Computed values

AlGaS$_2$Se (Cm, no. 8) by hybrid DFT (HSE06) -> formation energy -0.94 eV/atom
GaZn$_2$Sc$_3$ (P$\bar{3}$m1, no. 164) by r²SCAN+rVV10 (remark: doubtful: it includes the strain energy of another functional's geometry) -> formation energy -0.53 eV/atom
BiInRb$_2$Br$_4$Cl$_2$ (P1, no. 1) by hybrid DFT (HSE06) -> formation energy -1.35 eV/atom
In$_2$Lu$_6$O (Fm$\bar{3}$m, no. 225) by DFT (r2SCAN) -> formation energy -0.94 eV/atom
baddeleyite-type TaNO by optB88-vdW -> formation energy -2.41 eV/atom
Zn$_3$Pb$_2$Se$_3$Te$_2$ (R3m, no. 160) by DFT-PBEsol -> formation energy -0.36 eV/atom
ZrPtPdZn (F-43m) by SevenNet-0 (machine-learned potential) -> formation energy -0.75 eV/atom
Zn$_6$CdZr$_2$ (P6/mmm, no. 191) by rev-vdW-DF2 (remark: doubtful: it includes the strain energy of another functional's geometry) -> formation energy -0.20 eV/atom
ZrHfB$_4$ (Immm, no. 71) by DFT (r2SCAN) -> formation energy -1.07 eV/atom
Ta$_2$GeSi$_3$ (P4/nmm, no. 129) by TM -> formation energy -0.53 eV/atom
GaSbNP (P3m1, no. 156) by RPA@r²SCAN -> formation energy 0.14 eV/atom
AlSc$_7$N$_8$ (Cmmm, no. 65) by PET-OMat-S (machine-learned potential) -> formation energy -1.84 eV/atom
NbLi$_2$SbO$_6$ (R$\bar{3}$, no. 148) by DFT (LDA) (remark: doubtful: it includes the strain energy of another functional's geometry) -> formation energy -2.49 eV/atom
Ca$_2$P$_2$O$_7$ (C2/m, no. 12) by DFT (r2SCAN) -> formation energy -3.03 eV/atom [measured: Ca2P2O7 (phase not stated): formation enthalpy = -3333.4 kJ/mol (298 K)]
NiPt$_2$Hf (I4/mmm, no. 139) by DFT-PBEsol -> formation energy -0.88 eV/atom
InHgBa$_2$ (Fm$\bar{3}$m, no. 225) by SCAN+rVV10 -> formation energy -0.65 eV/atom
CrCu$_2$S$_4$ (I$\bar{4}$2m, no. 121) by DFT (LDA) (remark: doubtful: it includes the strain energy of another functional's geometry) -> formation energy -0.46 eV/atom
Sn$_2$AuSb (R3m, no. 160) by optB88-vdW (remark: doubtful: it includes the strain energy of another functional's geometry) -> formation energy 0.06 eV/atom
CsMgAgTe2 (I-4m2) by PET-OMAD-S+D3(BJ) (machine-learned potential) -> formation energy -0.77 eV/atom
LiAlS2 (I-42d) by PET-OMat-S (machine-learned potential) -> formation energy -1.30 eV/atom
AlGaAsSb (Pmc2$_1$, no. 26) by DFT (LDA) (remark: doubtful: it includes the strain energy of another functional's geometry) -> formation energy -0.22 eV/atom
NaClF$_2$ (P6$_3$/mmc, no. 194) by PET-MAD-S 1.6+D3(BJ) (machine-learned potential) -> formation energy -1.77 eV/atom
Ni$_3$Nb (Pm$\bar{3}$m, no. 221) by AM05 -> formation energy -0.14 eV/atom [measured: Ni3Nb (Pmmn): formation enthalpy = -127.2 kJ/mol (powder, calorimetry)]
Cd4ZnSTe4 (R3m) by DFT (r2SCAN) -> formation energy -0.58 eV/atom